First-principles data

NbIr2Cu [P4/mmm]; TPSS; density of states within about 0.2 eV of the Fermi level 0.243 states/eV per atom; mean Fermi velocity 5.205 10⁵ m/s
Al3InN4 [Amm2]; PBEsol on HSE06 bands with spin–orbit coupling; electron mobility at 300 K (mean over directions) 1056 cm²/(V s); hole mobility at 300 K (mean over directions) 77.77 cm²/(V s)
RuTiO3 [R-3]; MACE-MPA-0 (machine-learned potential) (remark: doubtful: it relaxed to a cell whose proportions differ from the given one's by over 8%); bulk modulus 192 GPa
Mg5ZnO6 [P-6m2], +1% biaxial strain in the (11-20) plane; HSE06+BSE; binding energy of the lowest direct exciton 0.788 eV; energy of the lowest bright exciton 3.724 eV; refractive index at 589 nm with excitons 1.779
PtMo2B2 [Immm]; optPBE-vdW; density of states within about 0.2 eV of the Fermi level 0.437 states/eV per atom
Rh4Fe [I4/m]; DFT (PBEsol) (remark: not the ground state); bulk modulus 257 GPa
PtCa4 [Pm-3m]; hybrid DFT (HSE06); lowest optical phonon at the zone centre (negative if imaginary) 54.42 cm⁻¹
AlMoTaTi [Pmmm]; DFT (r2SCAN); density of states within about 0.2 eV of the Fermi level 0.815 states/eV per atom; mean Fermi velocity 3.364 10⁵ m/s; Drude plasma energy (mean over directions) 4.353 eV; resistivity times mean free path, ρλ (mean over directions) 10.61 10⁻¹⁶ Ω m²
Ga2AlZr6N3 [C2/m]; HSEsol; calculated band gap 0.00 eV
Li2PbCl4 [C2/m]; DFT (PBEsol); static dielectric constant 9.4
Ru6Zn4SiGe [C2/m]; HSEsol; calculated band gap 0.00 eV
Si4GeSn3 [Cmm2], +3% biaxial strain parallel to (001); PET-MAD-S 1.6 (machine-learned potential) (remark: without LO-TO splitting); highest zone-center phonon frequency 407 cm⁻¹
MgZnSSe [Cc]; r2SCAN+D3(BJ)-ATM (remark: doubtful: it includes the strain energy of another functional's geometry); energy of mixing from Mg2SSe and Zn2SSe in the I-42d structure 11.16 meV/atom
SnHfO4 [Cmmm], +0.5% biaxial strain parallel to (001); DFT (PBEsol); energy relative to the unstrained cell 0.575 meV/atom; mean in-plane stress, positive in tension 1.694 GPa
CoPt4 [I4/mmm]; DFT (r2SCAN); density of states within about 0.4 eV of the Fermi level 1.108 states/eV per atom; spin polarisation near the Fermi level -23.39 %; largest spin moment on one atom 2.245 μB
GaInCu2Se4 [I-4], +2% [110] uniaxial strain; DFT (r2SCAN) (remark: without LO-TO splitting); highest zone-center phonon frequency 232 cm⁻¹
Ir2Cu [P-3m1]; vdW-DF3-opt1; volume 13.5 Å³ per atom
Cd2Cu2Ba2S5 [C2/m], +2% [001] uniaxial strain; r2SCAN+rVV10; volume 22.9 Å³ per atom
Al2Ga2PSb3 [Fmm2]; DFT (r2SCAN); volume 26.7 Å³ per atom
Ge2SSeTe2 [C2], with the lattice vectors of Sn2SSeTe2; hybrid DFT (HSE06); calculated smallest direct gap 1.140 eV
InB4P5 [Imm2]; SevenNet-0 (machine-learned potential); shear modulus (Hill average) 43.12 GPa; Young's modulus (Hill average) 115.5 GPa; Poisson's ratio (Hill average) 0.340; Vickers hardness (empirical estimate) 6.511 GPa; longitudinal speed of sound in a polycrystal 6.876 km/s; transverse speed of sound in a polycrystal 3.388 km/s
4H-SnS2, +4.5% biaxial strain parallel to (0001); evGW0@r2SCAN; calculated band gap 1.87 eV [observed: unstrained SnS2 (4-layer polytype, P63mc): band gap 2.22 eV (optical absorption)]
Hg2Mg4Te5S [P1]; DFT (PBEsol); highest zone-centre vibration of the computed cell 320.7 cm⁻¹; energy of mixing from Mg2HgTe3 and Mg2HgS3 in the Cc structure 27.96 meV/atom
Mo2VTa2 [R-3m]; BLYP; formation energy -0.10 eV per atom
GaYF6 [Fm-3m]; RPA@r2SCAN; formation energy -3.57 eV per atom
Hf3S2Se2Te2 [P3m1], -2.25% biaxial strain parallel to (0001); DFT-LDA; calculated band gap 0.00 eV
Ca2SrBaO2Te2 [P3m1]; DFT-LDA; mean electronic relative permittivity 4.753; long-wavelength refractive index (mean over directions) 2.180; birefringence (extraordinary less ordinary index) -0.035
Pb3Si11 [I-4m2]; DFT (r2SCAN) (remark: metallic, and in good metals electrons carry most of the heat; the lattice part leaves out scattering by electrons, so may be too high); lowest optical phonon at the zone centre (negative if imaginary) 36.97 cm⁻¹; mean lattice thermal conductivity at 300 K 22.80 W/(m K); lattice thermal conductivity across the c axis at 300 K 30.51 W/(m K); mean lattice thermal conductivity at 300 K with a single isotope of each element 23.59 W/(m K)
HgCuAs [P63mc]; DFT-LDA; density of states within about 0.2 eV of the Fermi level 0.310 states/eV per atom
SrGe2Cl6 [C2/m]; DD-r2SCANH; calculated band gap 4.79 eV
GaLaOTe2 [Pca21]; DFT-LDA; calculated band gap 0.38 eV
MoV2Ti [Fm-3m]; hybrid DFT (HSE06); density of states within about 0.2 eV of the Fermi level 1.405 states/eV per atom; mean Fermi velocity 4.379 10⁵ m/s